Calculated properties

1. Ca₆MnO₈ (Fm3̄m): r2SCAN theoretical E_g 2.63 eV
2. AgAsO₃ (C2/c): HSE06 theoretical E_g 2.31 eV
3. YScSi₂O₇ (C2): an optimally tuned hybrid with spin-orbit coupling theoretical E_g 8.22 eV
4. AgCd₁₅O₈Te₈ (C2): HSE06 theoretical E_g 0.46 eV
5. BiCuSb₁₄Te₂₄ (Cm): HSE06 theoretical E_g 0.00 eV
6. LaAsTe (Pnma): r2SCAN theoretical E_g 0.23 eV
7. YMoN₂ (P2/c): HSE06 theoretical E_g 1.17 eV
8. Ga₅As₃Te₃ (Pc): HSE06 theoretical E_g 0.48 eV
9. K₄TeO₅ (I4): HSE06 theoretical E_g 3.48 eV
10. InSb-IV (Cmcm): HSE06 theoretical E_g 0.00 eV [experiment: InSb (zincblende, F-43m): band gap = 0.17 eV (300 K)]
11. Ni₄Os₃ (I4/mmm): r2SCAN theoretical E_g 0.00 eV
12. M'-YTaO₄ (P2/c): HSE06 theoretical E_g 5.70 eV [experiment: optical gap = 5.1 eV (at an unstated temperature, from absorption and luminescence, on a powder)]
13. Si₃Te₂S (P3̄m1): HSE06 theoretical E_g 0.00 eV
14. PtGeSe (Pca2₁): r2SCAN+rVV10 theoretical E_g 0.65 eV
15. orthorhombic LaInO₃ (Pnma): HSE06 theoretical E_g 4.38 eV
16. Li₂SnI₆ (P3̄1c): r2SCAN+rVV10 theoretical E_g 0.89 eV